First-principles data

crystal, space group, system, theory, remark, ε(0), experiment
Zn₅Se₂Te₃, "I4̄m2, No. 119", -, DFT (PBEsol), doubtful, 11, -
Mg₄Na₂Cs₂As₃P, "I4mm, No. 107", external pressure of 4 GPa, DFT (r2SCAN), -, 11, -
TaBi₂NaO₆, "R3, No. 146", (101̄0) in-plane biaxial strain of +3%, DFT (PBEsol), -, 28, -
KAsF₄, "C2, No. 5", (001) in-plane biaxial strain of +1.5%, DFT (r2SCAN), -, 6, -
YCsSTe, "R3m, No. 160", -, DFT (r2SCAN), -, 12, -
Ba2ZrPbO6, Fm-3m, +1% uniaxial strain along [111], DFT (PBEsol), -, 53, -
ZrAg₃NaSe₄, "P4̄3m, No. 215", (111) in-plane biaxial strain of +2%, DFT (r2SCAN), -, 7, -
Cs2PdH3Cl, Amm2, -, DFT (PBEsol), -, 7, -
CaHe₂SnF₆, "Fm3̄m, No. 225", -, DFT (r2SCAN), -, 5, -
LiInSSe, I212121, +3% uniaxial strain along [100], DFT (r2SCAN), -, 8, -
Ag₂KSbCl₆, "R3̄, No. 148", -, DFT (r2SCAN), -, 15, -
Zn₂CdMgS₄, "I4̄2m, No. 121", +1.5% axial strain in the [110] direction, DFT (r2SCAN), -, 8, -
SrNbSbO6, Cm, on the lattice of BaNbSbO6, DFT (r2SCAN), -, 13, -
InScK₂I₄Br₂, "P1̄, No. 2", -, DFT (PBEsol), -, 13, -
NbYO₄, "F4̄3m, No. 216", -, DFT (r2SCAN), -, 4, -
ZnRb₂Cl₄, "I4/mmm, No. 139", -, DFT-LDA, -, 9, -
KCsH₂, "R3m, No. 160", -, DFT (PBEsol), -, 8, -
HgAsAlSeTe₃, "P1, No. 1", -, DFT (PBEsol), doubtful, 23, -
CaBeF4, I41/a, +5.4% shear strain between [110] and [001], DFT (r2SCAN), -, 7, -
RbCs₃Se₂, "P4̄m2, No. 115", -, DFT (PBEsol), -, 7, -
PbIn₂CaIBr₅, "P1, No. 1", -, DFT (PBEsol), -, 15, -
LuYSi₂O₇, "C2, No. 5", -, DFT (PBEsol), -, 9, -
AcScSeO6, P312, on the lattice of AcScTeO6, DFT (PBEsol), -, 19, -
SnCdO₃, "R3c, No. 161", -, DFT (PBEsol), doubtful, 16, -
CsO, "Cmce, No. 64", -, DFT (PBEsol), -, 9, -
AlNaPH, "P6₃mc, No. 186", external pressure of 7.5 GPa, DFT (PBEsol), -, 9, -
CdSr₂O₃, "I4/mmm, No. 139", external pressure of 8 GPa, DFT (r2SCAN), -, 22, -
Ca2Sn3O8, C2/m, -, DFT (PBEsol), -, 10, -
CdZnMg₂Se₄, "Cm, No. 8", (010) in-plane biaxial strain of +3%, DFT (PBEsol), doubtful, 9, -
Pb2Nb2O7, C2/m, -, DFT (PBEsol), -, 28, "Pb2Nb2O7 (distorted fluorite, rhombohedral): static permittivity 245 (ceramic, 77 K)"
Hf3SnO8, Immm, -, DFT (PBEsol), doubtful: two programs disagree under PBEsol, 24, "Hf3SnO8 (alloy, Pbcn): static permittivity 13 (dielectric measurement)"
ZrGeO₄, "Cmmm, No. 65", (001) in-plane biaxial strain of -3%, DFT (PBEsol), -, 24, -